- ordered Sr0.5Ca0.5PdH in No. 99: r2SCAN density ρ 5.74 g/cm³, energy relative to the most stable decomposition products 97 meV per atom, cohesive energy E_c 3.38 eV per atom, DOS at the Fermi level 0.24 per eV per atom
- Ca2ThAs2Br2 in R-3m: HSE06 calculated energy band gap 1.49 eV
- LuTe in P63/mmc: r2SCAN+rVV10 spectral width of the hyperbolic region 0.00 eV, C* 26, CIE L* 73, a* 7, b* 25, lowest plasma energy E_p over electric-field directions 2.65 eV
- CaZnSi2 in Cmcm: LDA density ρ 3.77 g/cm³, DOS at the Fermi level 0.26 per eV per atom
- CsNbMoO6 in No. 76: r2SCAN static k value 110.5
- Na2(NO3)Cl in No. 62: r2SCAN+rVV10 density ρ 2.29 g/cm³, energy relative to the most stable decomposition products 17 meV per atom, cohesive energy E_c 3.76 eV per atom
- MgIr4Al3 in P4/mmm: r2SCAN unscreened plasma frequency ω_p from the r²SCAN functional 5.96 eV, line resistivity at 8 nm linewidth and 300 K (square cross-section, r2SCAN) 13.2 micro-ohm cm, phonon contribution to the electrical resistivity at 77 K (Ziman formula) 0.22 micro-ohm cm, temperature coefficient of the phonon-limited resistivity at room temperature in r2SCAN 0.39 % per K, τ_Drude (300 K, r2SCAN) 84.7 fs, r2SCAN electrical resistivity anisotropy ratio (max/min) 1.06
- Sc3Al3Ge2Si in No. 189: PBEsol volume per atom 17.2 Å³ per atom
- KNaNb2O6 in R3: r2SCAN+rVV10 static k value 49.0; vs measured: KNaNb2O6 (alloy, Amm2): static permittivity 576 (99.8% dense, 295 K, LCR meter)
- Ga3Sb2As in Cmc21: r2SCAN+rVV10 density ρ 5.53 g/cm³, cohesive energy E_c 3.20 eV per atom
- Mg2Pd2In in No. 127: r2SCAN heat of formation -0.58 eV per atom
- Zr2CCl2 in P-3m1: r2SCAN+rVV10 volume per atom 18.3 Å³ per atom
- YPd2Zn3 in P6/mmm: r2SCAN magnetic moment 0.00 μB per atom
- CuIn5Te8 in No. 111: r2SCAN+rVV10 density ρ 5.76 g/cm³, cohesive energy E_c 3.07 eV per atom
- Sr2PdTiO6 in C2/m: r2SCAN magnetic moment 0.00 μB per atom
- CsZnSb(SO4)3 in No. 173: r2SCAN calculated smallest direct band-gap energy E_g,dir 4.52 eV